Simulation summary

| crystal | symmetry | case | functional | remark | result | measured |
|---|---|---|---|---|---|---|
| Ga2ZnGeN4 | Pmn2_1 | temperature: 300 | Boltzmann equation in the hybrid HSE06 | - | mean lattice thermal conductivity in HSE06 at 300 K 93.0 W/(m K); lattice thermal conductivity in its worst direction at 300 K by the Boltzmann equation in HSE06 89.29 W/(m K); ratio of the best direction's lattice thermal conductivity to the worst's at 300 K by the Boltzmann equation in HSE06 1.10; mean width of the phonons, as a share of their frequency, at 300 K by the Boltzmann equation in HSE06 0.45 %; share of the lattice thermal conductivity that is tunnelling between modes at 300 K by the Boltzmann equation in HSE06 0.25 % | - |
| Fe8OsAl6Si9 | P-1 | - | r²SCAN | - | density 5.93 g/cm³; cohesive energy 4.80 eV/atom | - |
| YCuZnAsP | P3m1 | temperature: 900, bands: hse06, carriers: electrons, doping: 19 | AMSET without the carriers' screening of phonons (r2SCAN's bands fitted to HSE06's, with spin-orbit coupling) | - | Seebeck coefficient with 10¹⁹ electrons per cm³ at 900 K by AMSET -133 μV/K; peak power factor with electrons at 900 K by AMSET 64.8 μW/(cm K²); peak power factor with electrons at 900 K by AMSET along the best axis 95.3 μW/(cm K²); ratio of the best axis's peak power factor with electrons at 900 K by AMSET to the worst axis's at that doping 11.5; peak figure of merit with electrons at 900 K for an assumed lattice 1.61 | - |
| Y2CF2 | P6_3mc | temperature: 300 | Boltzmann equation in r2SCAN | - | mean lattice thermal conductivity at 300 K by the Boltzmann equation in r2SCAN 5.05 W/(m K); lattice thermal conductivity in r2SCAN at 300 K in the worst direction 1.76 W/(m K); ratio of the lattice thermal conductivity in r2SCAN at 300 K in the best direction to that in the worst 3.8; mean width of the phonons, as a share of their frequency, in r2SCAN at 300 K 2.2 %; share of the lattice thermal conductivity that is tunnelling between modes at 300 K by the Boltzmann equation in r2SCAN 8.84 % | - |
| GaCdHg2CuTe5 | C222_1 | - | r2SCAN+rVV10 | - | net moment 0.0 μB/atom | - |
| TaSc4N5 | C2/m | - | r²SCAN | - | shear modulus 183 GPa; Young's modulus 439 GPa | - |
| Bi2Pb2O7 | Ima2 | - | r²SCAN | - | volume 16 Å³/atom | - |
| half-Heusler RhHfSb | - | - | r²SCAN | - | density 10.89 g/cm³; energy above competing phases -299 meV/atom; cohesive energy 5.84 eV/atom | - |
| Ta3CaON5 | Ama2 | (011) surface | r²SCAN | may be polar | surface energy 1.2 J/m2 | - |
| CaNb2O6 | C2/m | - | r2SCAN+U | - | energy of formation -3.2 eV/atom | CaNb2O6 (Pbcn): formation enthalpy = -2664 kJ/mol (powder, 298.15 K) |
| ZnSi3ON4 | C2/m | temperature: 300, grain: 20 | r²SCAN | - | lattice thermal conductivity along c at 300 K by the Boltzmann equation in r2SCAN 28.82 W/(m K) | - |
| BeSiP2 | Pna2_1 | - | r²SCAN | - | net moment 0.0 μB/atom | - |